L12 Cu₃Pt; r2SCAN; bulk modulus 190 GPa
half-Heusler BiPdY (space group F-43m, No. 216); r2SCAN; volume 24.9 Å3/atom
SnRu₄Zr₂Ge (space group P4/mmm, No. 123), temperature: 300; r2SCAN+rVV10; proportion of heat-carrying phonon scattering due to four-phonon interactions in an r2SCAN BTE calculation at 300 K 10.1 %; thermal-conductivity-weighted median phonon mean free path at 300 K from r2SCAN BTE calculations 27.2 nm; κL enhancement of the isotopically pure crystal over natural abundance at 300 K in r2SCAN with van der Waals interactions 21.6 %
VSi₂(1 0 1) slab (space group Ccce, No. 68); r2SCAN; surface energy γ 2.15 J/m²
BiS₂(3 1 1) slab (space group C2/m, No. 12); r2SCAN+rVV10; surface energy γ 0.49 J/m²
In2GeTe4 (space group R-3m); rVV10; crystallographic density Dx 6.09 g/cm³; ΔE vs. competing phases 45 meV/atom; electronic DOS g(EF) 0.25 per eV per atom
In₂Hf₃P₂ (space group R-3m, No. 166); r2SCAN; magnetization M 0.00 μB per atom
BaCu2O4 (space group Fmmm); r2SCAN+U; crystallographic density Dx 4.86 g/cm³; ΔE vs. competing phases 25 meV/atom
A15 SnTa₃; r2SCAN+rVV10; volume 18.4 Å3/atom [expt.: volume 18.36 Å³/atom (diffraction)]
PtSnSe (space group Pbca); r2SCAN+rVV10; bulk modulus 116 GPa
Pd₂Mn (space group Pnma, No. 62); r2SCAN+DMFT at 600 K with a fixed double counting, paramagnetic, with an assumed rate for phonons; DMFT-calculated specific electrical resistance at 600 K 83 μΩ-cm; DMFT thermopower in the paramagnetic state at 600 K 31 uV/K
ZnNaSb (space group Pbca, No. 61); r2SCAN, harmonic; lowest zone-centre optical mode frequency calculated with r2SCAN (negative if imaginary) 53 cm^-1; highest Γ-point phonon frequency without LO-TO splitting (r2SCAN) 217 cm^-1; ω_min at cell-doubling q-points (r2SCAN, negative if imaginary) 40 cm^-1; frequency of the leading phonon instability in r²SCAN (negative, 0 if no mode is unstable) 0 cm^-1; maximum phonon frequency (r2SCAN) 221 cm^-1; mean phonon wavenumber at the r²SCAN level 127 cm^-1